Calculated properties

Al3Co4Ni (space group P4mm, no. 99) by AM05 → average DOS within approximately ±0.2 eV of the Fermi level 0.683 states/eV per atom, spin polarisation near the Fermi level -32.94 %, max. atomic spin moment ms 1.739 Bohr magnetons
YNi2Mg3 (space group P6/mmm) by PBEsol → average DOS within approximately ±0.2 eV of the Fermi level 0.607 states/eV per atom
Co4Nb5W (space group P4/mmm, no. 123) by HSE06 (remark: without LO-TO splitting) → highest optical phonon frequency at Γ 253 cm-1
VPdPt (space group Fmm2) by r2SCAN → average DOS within approximately ±0.4 eV of the Fermi level 0.726 states/eV per atom, total energy with respect to the Pmmm-ordered phase -6.022 meV atom⁻¹
C12Na, atomically thin sheet by r2SCAN → mean nearest-neighbor separation 1.523 Å, z_max − z_min of the atomic positions 4.478 Å, lattice parameter along the a axis 4.288 Å, average of the 12 shortest interatomic distances from the Na site 2.657 Å
MgVO3 (space group R-3), spins ferromagnetic by r2SCAN → volume per atom 10 Å^3/atom [measured: MgVO3 (Cmmm): volume 13.88 Å³/atom (diffraction)]
hafnium trisulphide (space group P2_1/m, no. 11), -3% uniaxial strain along [100] by GLLB-SC → direction-averaged hole mass mh (harmonic mean) 0.781 m_e
C10H6O6 (space group C2/c, no. 15), at 1.5 GPa by HSE06+D3(BJ) → volume per atom 9 Å^3/atom [measured: C10H6O6 (C2/c) at ambient pressure: volume 10.47 Å³/atom (296 K, diffraction)]
NbSe3TeZr (space group Pm, no. 6), +1.5% biaxial strain in the (001) plane by HSE06 → average DOS within approximately ±0.4 eV of the Fermi level 0.439 states/eV per atom
Nb2Ta5 (space group I4/mmm, no. 139), -4.5% biaxial strain in the (001) plane by r2SCAN → lattice parameter along the a axis 3.154 Å, c-axis lattice parameter 24.56 Å, density ρ 14.82 g/cc, mean nearest-neighbor separation 2.832 Å, minimum distance from Ta to its nearest neighbors 2.833 Å, distance from Ta to its farthest first-shell neighbor 2.847 Å
Cd4SSeTe2 (space group P-4m2, no. 115) by Stillinger-Weber (force field) → lowest zone-center optical phonon frequency (negative if imaginary) 55.15 cm-1
Be2Cd5Se2Te5 (space group R3m, no. 160) by r2SCAN → density ρ 5.463 g/cc, mean nearest-neighbor separation 2.619 Å, lattice parameter along the a axis 4.362 Å, c-axis lattice parameter 76.15 Å, average of the 4 shortest interatomic distances from the Be site 2.553 Å
P2PbPd7 (space group I4/mmm, no. 139), +2.4% biaxial strain in the (001) plane by HSE06 → calculated band gap 0.0 eV
CaO5Pb4 (space group I4/m, no. 87) by PBEsol → calculated band gap 0.5 eV
NbS3Se5W3 (space group P3m1, no. 156) by rev-vdW-DF2 → average DOS within approximately ±0.4 eV of the Fermi level 0.269 states/eV per atom
Ba2TeSe2 (space group I4/mmm) by MACE-MPA-0 (machine-learned potential) → volume per atom 35 Å^3/atom